| compound | symmetry | case | theory | remark | result | expt. |
|---|---|---|---|---|---|---|
| Pt1 S4 Ti1 | P-3m1 | - | LDA | - | density of states within about 0.2 eV of the Fermi level 0.197 states/eV per atom | - |
| Hf3 N4 Zr3 | C2/m | +3% uniaxial strain along [001] | PBE | - | density of states within about 0.2 eV of the Fermi level 0.418 states/eV per atom; energy relative to the unstrained cell 11.89 meV/atom; uniaxial stress, positive in tension 8.930 GPa | - |
| tetradymite-type Sb₂SeTe₂ | R-3m | - | rVV10 | - | theoretical band gap 0.00 eV | band gap = 0.34 eV (296 K, optical transmission) |
| Ga5 In1 N6 | P2/m | - | GW (G₀W₀@PBE) | - | theoretical smallest direct gap 1.948 eV | - |
| Sn2PbSi | P-4m2 | on the lattice of Sn2GeSi | PET-MAD-S 1.6 (machine-learned potential) | - | lowest optical phonon at the zone centre (negative if imaginary) -30.11 cm⁻¹ | - |
| Co1 Ni1 O2 | P2/m | +2.4% biaxial strain in the (001) plane | PBEsol | doubtful: differences from other cells or methods may come from unequal k-meshes, smearings or other settings | largest spin moment on one atom 2.298 μB | - |
| SiGe | Pmna | - | PBE | - | theoretical smallest direct gap 0.590 eV | - |
| PtSeTe | P3m1 | - | vdW-DF2 | doubtful: it relaxed to a cell whose proportions differ from the given one's by over 8% | density of states within about 0.2 eV of the Fermi level 0.311 states/eV per atom; mean Fermi velocity 4.036 10⁵ m/s | - |